Computed values

Ta4ZnC2P (P-6m2) | MACE-MPA-0 (machine-learned potential) | G<sub>Hill</sub> 120.8 GPa | Hill Young's modulus E<sub>H</sub> 307.7 GPa | second-order elastic constant C<sub>11</sub> 401.3 GPa | second-order elastic constant C<sub>12</sub> 144.4 GPa | second-order elastic constant C<sub>13</sub> 163.7 GPa | second-order elastic constant C<sub>33</sub> 305.1 GPa
In<sub>3</sub>GaAs<sub>3</sub>P (R3m) | r²SCAN | lowest optical phonon frequency at Γ (imaginary shown as negative) 38.38 cm-1 | mean phonon thermal conductivity κ<sub>ph</sub> at a temperature of 300 K 14.76 W/mK | lattice contribution to the thermal conductivity normal to the c axis at room temperature 15.10 W/mK | directionally averaged lattice thermal conductivity at room temperature without isotope scattering 14.81 W/mK
Co<sub>4</sub>AlIn<sub>2</sub>Ge (Pmmm), +4.5% (001) biaxial strain, out-of-plane dimension fixed | DFT-LDA | average DOS within approximately ±0.2 eV of the Fermi level 0.613 states/eV per atom | spin polarization around the Fermi energy 11.59 % | maximum local spin moment 0.704 μ_B
rock-salt MgSe (Fm-3m), uniaxially strained by +3.6% along [001] | GGA-PBEsol | strain energy per atom 7.930 meV/atom | uniaxial stress (tension positive) 3.337 GPa
CsLiGeF<sub>6</sub> (P312) | r²SCAN | computed VBM–CBM gap 7.2 eV
S (Cmme), under 8 GPa pressure | rev-vdW-DF2 | V/N 19 A^3/atom [lab value: S (Fddd) at ambient pressure: volume 25.78 Å³/atom (diffraction)]
BaIr<sub>2</sub>Pd (R3m) | r²SCAN | enthalpy of formation -0.2 eV per atom
InAl2N3 (P3m1), at 4.5 GPa | GGA-PBEsol (remark: without LO-TO splitting) | highest optical phonon frequency at Γ 804 cm-1
BaSrCa<sub>2</sub>N<sub>8</sub> (P2) | HSE | enthalpy of formation -0.3 eV per atom
In<sub>4</sub>AuSb<sub>5</sub> (Imm2) | PBEsol+D3 | average DOS within approximately ±0.2 eV of the Fermi level 0.471 states/eV per atom
Li<sub>3</sub>Y<sub>6</sub>Al<sub>2</sub>In (Immm) | GGA-PBEsol | bulk elastic modulus 53 GPa
LaCu (Cmcm) | HSE | lowest optical phonon frequency at Γ (imaginary shown as negative) 71.06 cm-1
SnGe3Si6 (Imm2), -3% biaxial strain in the (100) plane | HSE | V/N 21 A^3/atom
ScV5 (Cmmm), on the lattice of ScMo5 | DFT-LDA | average DOS within approximately ±0.2 eV of the Fermi level 1.608 states/eV per atom
Sc<sub>4</sub>BiSb<sub>3</sub>Se<sub>4</sub> (I4mm) | HSE | computed VBM–CBM gap 0.0 eV
Ru<sub>4</sub>NiPdAl<sub>4</sub> (Amm2), uniaxially strained by -1.5% along [001] | GGA-PBEsol | first-shell Al bond distance (max.) 2.565 angstrom | mean transverse normal strain 0.607 %
Hf<sub>3</sub>VN (Pm-3m), at the lattice parameters of Hf<sub>3</sub>TiN | WC | average DOS within approximately ±0.2 eV of the Fermi level 0.817 states/eV per atom | maximum local spin moment 0.000 μ_B
Hf<sub>5</sub>Cd (P4/mmm) | GGA-PBEsol | second-order elastic constant C<sub>33</sub> 141.7 GPa | second-order elastic constant C<sub>44</sub> 69.61 GPa | ν<sub>H</sub> 0.304 | v<sub>L</sub> (polycrystal) 3.578 km s⁻¹ | isotropic aggregate V<sub>S</sub> 1.897 km s⁻¹ | elastic Debye temperature θ<sub>D</sub> 227.9 K
Nb7Cu (P4/mmm) | optB88-vdW (remark: doubtful: the average over energy may be far from the value at the Fermi level itself, and can even change the other way) | average DOS within approximately ±0.2 eV of the Fermi level 1.038 states/eV per atom
MgCd<sub>6</sub>SeTe<sub>6</sub> (R3m) | HSE | computed VBM–CBM gap 1.6 eV
TaW2Ti (Pm) | r2SCAN+SOC | average DOS within approximately ±0.2 eV of the Fermi level 0.976 states/eV per atom | Fermi velocity averaged over the Fermi surface 3.942 10⁵ m/s
Hf2NiAl3 (R-3m) | LAK | enthalpy of formation -0.6 eV per atom
Rb<sub>2</sub>YScS<sub>4</sub> (P-3m1) | GGA-PBEsol | V/N 25 A^3/atom
Ga2Te5 (I4/m), +1.2% shear strain between [001] and [110] | r²SCAN | strain energy per atom 0.232 meV/atom | τ 0.188 GPa
Sn<sub>2</sub>Zn<sub>3</sub>Te<sub>5</sub> (I-4m2) | r²SCAN | electron band mass 0.42 m_0
GaAlBP<sub>3</sub> (P3m1) | DSH | computed E<sub>g</sub> (direct) 1.892 eV
SrSO<sub>4</sub> (I4<sub>1</sub>/amd) | HSE | computed E<sub>g</sub> (direct) 7.577 eV
ScGaAl<sub>2</sub>N<sub>4</sub> (Cmmm), +1% isotropic strain within the (100) plane | WC | computed VBM–CBM gap 2.1 eV
Sn4S3Se (P4/mmm) | MACE-MPA-0 (machine-learned potential) | V/N 26 A^3/atom
RuPdAlGa (Pmmm) | PET-OMAD-S (machine-learned potential) | lowest optical phonon frequency at Γ (imaginary shown as negative) 137.1 cm-1
tetragonal YC<sub>2</sub>, +2% isotropic strain within the (001) plane | r²SCAN | V/N 14 A^3/atom [lab value: unstrained YC2 (I4/mmm): volume 13.95 Å³/atom (diffraction)]
bct Sn (I4/mmm) | GGA-PBEsol | average DOS within approximately ±0.2 eV of the Fermi level 0.541 states/eV per atom | Fermi velocity averaged over the Fermi surface 15.02 10⁵ m/s | G<sub>Hill</sub> 12.65 GPa | Hill Young's modulus E<sub>H</sub> 35.26 GPa | second-order elastic constant C<sub>11</sub> 60.10 GPa | second-order elastic constant C<sub>12</sub> 49.89 GPa [lab value: Sn (I41/amd): shear modulus 20 GPa, Young's modulus 49.9 GPa (cast)]